r2SCAN+D3 run on TiOBr (space group Pmmn, #59) finished: spin moment at the Ti site = 0.65 μ_B
optB88-vdW run on Cr2GeC MAX phase finished: elastic constant C33 = 325 GPa, elastic constant C44 = 99.2 GPa, elastic constant C66 = 73.2 GPa
r2SCAN+rVV10 run on ZrSiS (space group P4/nmm, #129) finished: bulk elastic modulus = 138 GPa [measured: bulk modulus = 141 GPa (tetragonal PbFCl-type, high-pressure synchrotron XRD)]
revTPSS run on zincblende AlP (space group F-43m, #216) finished: bulk elastic modulus = 86 GPa [measured: bulk modulus = 95 GPa]
DFT-r2SCAN run on chalcopyrite ZnGeP2 finished: G_iso = 55.1 GPa, isotropic Poisson's ratio = 0.235, elastic constant C11 = 135 GPa, elastic constant C12 = 57.8 GPa, elastic constant C13 = 61.6 GPa, elastic constant C33 = 138 GPa
r2SCAN+D3 run on Ca4PrO(BO3)3 (space group Cm, #8) finished: cell parameter a = 8.113 Å, unit-cell parameter b = 15.943 Å, lattice parameter c = 3.603 Å, ∠(a, c) = 101.37 degrees [measured: a = 8.135, b = 16.067, c = 3.602 Å (295 K, powder XRD, on the paper's own axes)]
HSE06+D3 run on kotoite (Mg3(BO3)2) finished: computed minimum vertical gap between the valence and conduction bands = 7.88 eV
PBE+D3 run on tremolite (Ca2Mg5Si8O22(OH)2) finished: average volume per atom = 11.1 Å³ per atom [measured: volume = 11.04 Å³/atom (diffraction)]
DFT-PBE run on orthorhombic K3SbS4 (remark: the highest polar mode's) finished: TO phonon frequency at Γ = 358 cm^-1
revPBE+D3 run on CoGa3 (space group P4_2/mnm, #136) finished: formation enthalpy = -0.28 eV atom⁻¹ [measured: formation enthalpy = -117.6 kJ/mol (powder, 298 K, direct synthesis calorimetry)]
DFT-r2SCAN run on rocksalt EuTe (remark: without LO-TO splitting) finished: top zone-centre optical mode = 110 cm^-1 [measured: EuTe (Fm-3m): highest zone-centre phonon = 109.5 cm⁻¹ (film, 5 K, far-infrared transmission)]
BEEF-vdW, with its ensemble's spread run on powellite (CaMoO4) finished: formation enthalpy = -2.60 eV atom⁻¹ [measured: formation enthalpy = -369.5 kcal/mol (298 K)]
revPBE run on L12 ZrRh3 (space group Pm-3m, #221) finished: bulk elastic modulus = 202 GPa
AM05 run on Mn2ZnAs2 (space group P-3m1, #164) (remark: in its own antiferromagnetic order) finished: magnetic moment = 0.00 μB per atom
HSE06+D3 run on kamiokite (Fe2Mo3O8) (remark: D3 may have made this false) finished: computed minimum vertical gap between the valence and conduction bands = 2.01 eV [measured: band gap = 1.08 eV (300 K, ellipsometry)]
HSE06+D3 run on orthorhombic NaBF4 finished: cell parameter a = 6.772 Å, unit-cell parameter b = 6.141 Å, lattice parameter c = 6.773 Å [measured: a = 6.837, b = 6.262, c = 6.792 Å (diffraction, on the paper's own axes)]
DFT (LDA) run on BaZnP2O7 (space group P-1) finished: high-frequency dielectric constant ε∞ = 3.10
DFT-HSE06 run on CaNb2O6 (space group Pbcn, #60) finished: cell parameter a = 14.985 Å, unit-cell parameter b = 5.830 Å, lattice parameter c = 5.199 Å [measured: a = 14.926, b = 5.752, c = 5.204 Å (diffraction, on the paper's own axes)]
PBE0 run on Na2Ti3O7 (space group P2_1/m, #11), r²SCAN-relaxed geometry finished: computed minimum vertical gap between the valence and conduction bands = 5.61 eV [measured: optical gap = 3.7 eV (pristine, undoped, UV-vis diffuse reflectance)]
mTASK run on SrGa2S4 (space group Fddd, #70), r²SCAN-relaxed geometry finished: computed minimum vertical gap between the valence and conduction bands = 4.47 eV
DFT-PBEsol run on CoF2 (space group P4_2/mnm, #136) finished: elastic constant C33 = 206 GPa, elastic constant C44 = 36.4 GPa, elastic constant C66 = 84.9 GPa
rev-vdW-DF2 run on CaI2 (space group P-3m1, #164) finished: formation enthalpy = -1.67 eV atom⁻¹ [measured: formation enthalpy = -535.9 kJ/mol (298 K)]
r2SCAN+D3 run on monoclinic ZnWO4 (remark: the highest of several in any direction) finished: wavenumber of the LO mode at the zone centre = 901 cm^-1
DFT-PBE run on 1:2 ordered perovskite Ba3MgTa2O9 finished: average volume per atom = 14.0 Å³ per atom [measured: volume = 13.65 Å³/atom (diffraction)]